First-principles data

When perovskite O3ScSm is calculated with GGA-PBE, the length of lattice vector a is 5.804 Å and the lattice constant b is 8.035 Å. In experiments on O3ScSm (Pnma), a = 5.759, b = 7.963, c = 5.528 Å (orthorhombic perovskite, Pnma setting, powder X-ray diffraction, on the paper's own axes).
When Ba2InSbSe5 (Cmc21) (on the r2SCAN+rVV10 structure) is calculated with DD-r2SCANH with spin-orbit coupling, the computed VBM–CBM gap is 1.70 eV. When Ba2InSbSe5 (Cmc21) is measured, the band gap is 1.92 eV (powder).
We ran vdW-DF3-opt2 on rhombohedral Bi2Se3 (R-3m) and found that its computed direct gap E_g^dir is 0.13 eV. Experimentally, it has a band gap of 0.27 eV (tetradymite, 298 K).
We ran PBE+D3 on cubic Eu (Im-3m) and found that its volume is 39.0 Å³/atom.
When hexagonal Ga3Sc5 (P63/mcm) is calculated with optB88-vdW, the formation energy is -0.54 eV per atom. In experiments on Ga3Sc5 (P63/mcm), the formation enthalpy is -475 kJ/mol, or -0.616 eV per atom (give or take 0.021, by high-temperature direct synthesis calorimetry).
When orthorhombic NiO4S (Cmcm) is calculated with vdW-DF3-opt2, the computed VBM–CBM gap is 1.06 eV.
We ran r2SCAN, corrected for spin-orbit coupling on iridarsenite (IrAs2) (P21/c) and found that its computed direct gap E_g^dir is 1.18 eV.
We ran r²SCAN on tetragonal BaMoO4 and found that its ε_inf is 3.38.
When monoclinic H2Mg7O16Si4 (C2) is calculated with PBE0, the isotropic modulus of rigidity is 93.1 GPa, the aggregate Young's modulus is 230 GPa and the polycrystalline Poisson's ratio ν is 0.233.
We ran BLYP on tetragonal ClNa3O4W (P4/nmm) and found that its formation energy is -2.27 eV per atom.
When O3-LiO2V is calculated with RPBE, the spin magnetic moment of V is 1.31 μ_B.
We ran r2SCAN+D3 on tetragonal MnSn2 (I4/mcm) and found that its formation energy is -0.03 eV per atom. When it is measured, the formation enthalpy is -27.4 kJ/mol (tetragonal, 298 K).
We ran HSE on hcp Ho (remark: 4f moments left out) and found that its magnetic moment is 0.66 Bohr magnetons per atom. Measurements on it find a saturation moment per atom of 10.34 μB (hcp, 0 K).
When defect stannite HgIn2Te4 is calculated with PET-MAD, Reuss's bound at 300 K, on a structure that the potential relaxed and DFT didn't, the bulk modulus B_0 is 25 GPa. Measurements on it find a bulk modulus of 29.9 GPa (defect stannite, single crystal, 77 K, ultrasonic).
When 1T-NiTe2 is calculated with PBE+D3 (remark: D3 may have made this false), the spin magnetic moment of Ni is 0.00 μ_B.
We ran QSGW with the vertex on CsYCdSe3 (Cmcm) (on the r2SCAN+rVV10 structure) and found that its computed VBM–CBM gap is 3.98 eV. When it is measured, the optical gap is 2.54 eV (for light along the 11.1 Å axis, at an unstated temperature, by optical absorption, on a single crystal).
When CuAs2O4 (P42/mbc) is calculated with GGA-PBEsol (remark: the highest of several in any direction), the Γ-point LO phonon wavenumber is 735 cm⁻¹.
When scheelite-type CaO4W is calculated with MS2, the P-wave velocity is 4.58 km/s, the shear-wave speed is 2.39 km/s and the Debye temperature T_D is 336 K. When it is measured, the longitudinal speed of sound is 4.697 km/s (tetragonal, 293 K, Hill average of measured adiabatic single-crystal elastic constants), the transverse speed of sound is 2.466 km/s (tetragonal, 293 K, Hill average of measured adiabatic single-crystal elastic constants) and the Debye temperature is 246.5 K (from elastic constants extrapolated to 0 K, counting 2 ions (Ca, WO4) per formula unit).
When orthorhombic F3Y is calculated with rev-vdW-DF2, the computed direct gap E_g^dir is 7.85 eV.
We ran HSEsol on BaB6 (Pm-3m) and found that its stiffness matrix element C33 is 416 GPa, its stiffness matrix element C44 is 115 GPa and its stiffness matrix element C66 is 115 GPa.
We ran vdW-DF2 on monoclinic Pt3Ta (P21/m) and found that its volume is 17.3 Å³/atom. In the lab, it shows a volume of 15.35 Å³/atom (diffraction).
We ran r2SCANh on fluorapatite (Ca5FO12P3) and found that its length of lattice vector a is 9.351 Å and its unit cell dimension c is 6.857 Å. Measurements on it find a = 9.374 Å (apatite).
We ran HSE06+D3 on BeTe (F-43m) and found that its volume is 21.3 Å³/atom.
When Nb (Im-3m) is calculated with rVV10, the stiffness matrix element C33 is 241 GPa, the stiffness matrix element C44 is 26.1 GPa and the stiffness matrix element C66 is 26.1 GPa. In experiments on it, the C44 is 28.7 GPa (single crystal, 300 K).